Simulation summary

GGA-PBE run on hexagonal TaNbN2 (P-6m2), (11-20) facet, 7.4 Å thick layer finished: average nearest-neighbor distance = 2.106 Å, slab thickness d between the centres of the outermost atoms = 5.919 Å, min. internuclear distance = 2.014 Å
GGA-PBE run on rhombohedral Ge3Sn3N8 (R-3m) finished: arithmetic mean of the Voigt and Reuss shear moduli = 108.6 GPa, aggregate Young's modulus Y (VRH) = 271.3 GPa, single-crystal elastic constant C11 = 352.4 GPa, single-crystal elastic constant C12 = 108.0 GPa, single-crystal elastic constant C13 = 75.44 GPa, single-crystal elastic constant C33 = 397.0 GPa
r²SCAN run on Sr8Pt3Au5As8 (Amm2) (remark: doubtful) finished: D(E) averaged from about 0.4 eV below to about 0.4 eV above EF = 0.217 states/eV per atom
r²SCAN run on trigonal GeSiC2 (P3m1), neutral C on the Si site (CSi) (site 2 of 2), 32-atom supercell, elemental reference states (remark: doubtful: it includes the strain energy of another functional's geometry) finished: formation energy E_f = 4.59 eV
revPBE+D3(BJ) run on delafossite copper indium oxide (R-3m), (10-10) facet, 6.8 Å thick layer finished: workfunction = 5.61 eV
vdW-DF-C09 run on hexagonal niobium(IV) selenide (P63/mmc), neutral Nb self-interstitial (Nb_{i}), 36-site supercell finished: D(E) averaged from about 0.4 eV below to about 0.4 eV above EF = 0.571 states/eV per atom
GGA-PBEsol run on orthorhombic ZrTiSn2 (Pmn21), As-for-Sn substitution (AsSn) (10-fold site), 1 out of 16 finished: D(E) averaged from about 0.4 eV below to about 0.4 eV above EF = 0.558 states/eV per atom
HSEsol run on indium(III) nitride, (10-10) facet, 9.3 Å thick layer finished: theoretical min. direct gap = 0.982 eV; vs expt.: bulk InN (P63mc): band gap 0.7 eV (300 K, direct)
r²SCAN run on rock-salt tin(II) sulfide finished: lattice parameter a = 5.804 Å, crystal density = 5.122 g/cm³, average nearest-neighbor distance = 2.902 Å, mean Sn–neighbor distance (6 nearest neighbors) = 2.902 Å; vs expt.: a = 5.8 Å (diffraction); SnS (orthorhombic, Pnma): density 5.2 g/cm³
HSE06@PBE run on trisilicon tetranitride, (0001) surface slab, approximately 7 Å thick, with P on the outermost N sites finished: theoretical min. direct gap = 3.081 eV
PBE+D3(BJ) run on ZnSb2O6 (P42/mnm), (001) surface, 9.3 Å film finished: electron affinity χ = 6.28 eV
GGA-PBE run on tetragonal TaRu2Al (P4/mmm), Sn-for-Al substitution (SnAl), 1 out of 8 finished: substitution energy = 1.90 eV